Simulation summary

According to r2SCAN+rVV10, Bi6TeO12(11-20) (No. 148) has an IE (semilocal DFT) of 5.10 eV and a χ (semilocal DFT) of 2.27 eV. According to r²SCAN, Cu3VO6(100) (No. 36) (atoms: as cut, against: InP) has an IE (semilocal DFT) of 5.93 eV, a χ (semilocal DFT) of 5.19 eV, an electron injection barrier from InP (non-hybrid DFT) of -0.85 eV, a hole barrier height Φ_h from InP (semilocal DFT) of 0.57 eV and a barrier height min(Φ_e, Φ_h) from InP at the semi-local DFT level of -0.85 eV. At the r²SCAN level, the (110) surface of zinc-blende GaAs (F-43m) shows an IE (semilocal DFT) of 5.12 eV and a χ (semilocal DFT) of 4.15 eV. Experiment gives it an ionisation energy of 5.5 eV (zinc blende, single crystal, (110) face, cleaved in UHV) and an electron affinity of 4.07 eV (single crystal, (110) face, photoelectric threshold minus gap). According to r2SCAN+rVV10, SrZn2P2(11-20) (No. 164) has an IE (semilocal DFT) of 3.88 eV and a χ (semilocal DFT) of 2.83 eV. In the lab, SrZn2P2 (P-3m1) shows an ionisation energy of 5 eV (powder, photoelectron yield spectroscopy). At the r2SCAN+rVV10 level, In2SbP(112) (No. 115) shows an IE (semilocal DFT) of 4.78 eV and a χ (semilocal DFT) of 4.55 eV. At the r2SCAN+rVV10 level, Ge8Te7Se(11-20) (No. 160) shows an IE (semilocal DFT) of 4.58 eV and a χ (semilocal DFT) of 4.15 eV. At the r2SCAN+rVV10 level, Mg2ZnO3(110) (No. 36) shows an IE (semilocal DFT) of 6.28 eV and a χ (semilocal DFT) of 3.14 eV. At the r2SCAN+rVV10 level, Mg2Sn2AsP3(11-1) (No. 5) (against: TiO2) (remark: about 0.7 eV less on a face of like energy) shows an IE (semilocal DFT) of 5.54 eV and a χ (semilocal DFT) of 3.97 eV. According to r2SCAN+rVV10, BiSb3S6(010) (No. 26) has an IE (semilocal DFT) of 6.27 eV and a χ (semilocal DFT) of 4.85 eV. At the r2SCAN+rVV10 level, InAlN2(10-10) (No. 156) (remark: from the mean of two faces 2.1 eV apart) shows an IE (semilocal DFT) of 5.26 eV and a χ (semilocal DFT) of 3.91 eV. At the r2SCAN+rVV10 level, Li2Tl2GeTe4(010) (No. 72) shows an IE (semilocal DFT) of 5.42 eV and a χ (semilocal DFT) of 4.81 eV. At the r2SCAN+U+rVV10 level, SrMn2F6(101) (No. 62) (remark: edges about 0.3 eV deeper on a face of like energy) shows an IE (semilocal DFT) of 5.71 eV and a χ (semilocal DFT) of 1.71 eV.